Calculated properties

Within PBEsol, a (10-11)-oriented Co2ZnSn4 surface (R-3m) (10.8-Å-thick slab) is found to have a DOS within ~0.2 eV of EF of 0.725 states/eV per atom.
Ba8IrO2 (P-1) was studied in r2SCAN, where its DOS within ~0.4 eV of EF equals 0.842 states/eV per atom.
Neutral V_{Sn} (site 2 of 2) in TaSn3S8 (P-3m1) (simulation box of 36 atoms) was studied in r2SCAN+D3(BJ), where its DOS within ~0.4 eV of EF equals 0.490 states/eV per atom.
Within HSE06, a neutral Cd interstitial in Cd5Hg2ZnS8 (P1) (32-atom cell) is found to have a computed width of the largest electronic gap close to EF of 1.025 eV and a computed HOMO-LUMO gap of 1.025 eV.
Within optB86b-vdW, a (0001)-oriented ruthenium metal surface (R-3m) (10.7-Å-thick slab) is found to have a WF of 5.2 eV. Measurements on Ru (P63/mmc) find a work function of 5.4 eV ((0001) face).
a (101)-oriented Rh5Zn surface (P4/mmm) (10.5-Å-thick slab) was studied in LDA, where its DOS within ~0.2 eV of EF equals 1.404 states/eV per atom.
Mo substituting for W in VWCr2 (P4/mmm) (1 in 8) was studied in HSE06, where its DOS within ~0.4 eV of EF equals 0.487 states/eV per atom.
Si_{Al} (site 2 of 3) in orthorhombic MnAl6 (x_Si = 4.17%) was studied in HSEsol, where its DOS within ~0.4 eV of EF equals 0.221 states/eV per atom.
Within PBEsol+SOC, a film with its surfaces parallel to the (0001) planes of RhPd (~9 Å thick ({0001} of the parent hexagonal lattice)) is found to have a DOS within ~0.2 eV of EF of 1.642 states/eV per atom.
BaVS2O8 (R-3) was studied in HSE06, where its computed width of the largest electronic gap close to EF equals 4.694 eV, its computed HOMO-LUMO gap equals 4.694 eV and its highest spin moment of any atom equals 2.484 μ_B.
Within r2SCAN+rVV10, a (100)-oriented orthorhombic LuFeO3 surface (11.0-Å-thick slab) is found to have an E_vac − E_VBM of 4.9 eV.
Within r2SCAN, Ga_{Sc} (site 2 of 2) in scandium sesquisulfide (Fddd) (1 out of 16) is found to have an energy of substitution of 4.6 eV.
A sheet of Sb2Te3 (P-3m1) (2 layers) was studied in r2SCAN+D3(BJ), where its computed E_gap equals 0.7 eV. When bulk Sb2Te3 (rhombohedral, R-3m) is measured, the band gap is 0.3 eV.
Within vdW-DF, a (001)-oriented LaPd2Au surface (Pmma) (6.8-Å-thick slab) is found to have a WF of 3.4 eV.
PtPdIn (C2/m) was studied in PET-OMat-S (machine-learned potential), where its ΔHf equals -0.5 eV atom⁻¹.
Within r2SCAN+SOC, a (110)-oriented Heusler ScPd2Al surface (Fm-3m) (8.9-Å-thick slab) (remark: doubtful: it includes the strain energy of another functional's geometry) is found to have a surface energy γ of 1.4 J m⁻².
Within HSE06, a (110)-oriented Zr2ZnIn surface (P4/mmm) (8.6-Å-thick slab) (remark: doubtful: it includes the strain energy of another functional's geometry) is found to have a surface energy γ of 1.5 J m⁻².
Within PBEsol, Al3N2As (Cmc21) is found to have a bulk elastic modulus of 144 GPa.
Within HSE06, a (110)-oriented Ir4PtAl5 surface (P4/mmm) (4.1-Å-thick slab) (remark: doubtful: it includes the strain energy of another functional's geometry) is found to have a surface energy γ of 2.4 J m⁻².
Within LDA, a nanosheet of manganese ditelluride (P-3m1) (2-layer) is found to have a DOS within ~0.2 eV of EF of 0.649 states/eV per atom, a spin polarisation near the Fermi level of -46.63 %, a highest spin moment of any atom of 2.457 μ_B, a MCA energy (positive for easy-axis anisotropy) of 0.168 meV atom⁻¹, an E_MCA/A of the film (> 0 for easy axis) of 1.435 mJ/m² and an atomic orbital magnetic moment (most magnetic element) of 0.070 μ_B.
a (100)-oriented CoPt2 surface (I4/mmm) (5.4-Å-thick slab) was studied in r2SCAN, where its nearest-neighbor distance averaged over all atoms equals 2.460 Å, its z_max − z_min of the slab's atomic positions equals 4.437 Å and its minimum nearest-neighbour distance equals 2.261 Å.
Ir2CoZn (P4mm) was studied in SevenNet-l3i5 (machine-learned potential), where its bulk elastic modulus equals 211 GPa.
a (100)-oriented CaY2O2 surface (I4/mmm) (3.9-Å-thick slab) was studied in r2SCAN, where its nearest-neighbor distance averaged over all atoms equals 2.507 Å, its z_max − z_min of the slab's atomic positions equals 3.167 Å and its minimum nearest-neighbour distance equals 2.157 Å.
a (11-20)-oriented MgYAlGe2 surface (P3m1) (4.2-Å-thick slab) was studied in PBEsol, where its E_vac − E_VBM equals 4.2 eV.
Within PBEsol, a (11-20)-oriented NiAuAgIn2 surface (P3m1) (4.4-Å-thick slab) is found to have a surface energy γ of 1.0 J m⁻².
K3Na3Bi2 (P3m1) was studied in PET-OMat-S (machine-learned potential), where its cell volume per atom equals 39 Å^3/atom.
Within HSE06, TaTi2W4Cr (C2/m) is found to have a DOS within ~0.4 eV of EF of 0.831 states/eV per atom.
Neutral V_{O} (next to 4 Sc) in strontium scandate (Cmcm) (42 atoms per supercell, pure elements as reference) was studied in SevenNet-0 (machine-learned potential), where its defect formation enthalpy ΔHf equals 7.2 eV.
Within MS-PBEl, Ca2Rh4AlSi3 (C222) is found to have a DOS within ~0.4 eV of EF of 0.426 states/eV per atom.
a (110)-oriented ordered NbW0.8Mo0.2 surface (P4/mmm) (4.5-Å-thick slab) was studied in PBEsol+DMFT, where its computed E_gap equals 0.0 eV.
a (100)-oriented V5Al surface (Cmmm) (4.3-Å-thick slab) was studied in BEEF-vdW, where its DOS within ~0.2 eV of EF equals 1.262 states/eV per atom.
Within PET-OMat-S (machine-learned potential), Pd8InSn2 (Immm) (remark: without LO-TO splitting) is found to have a highest optical phonon frequency at Γ of 193 cm-1.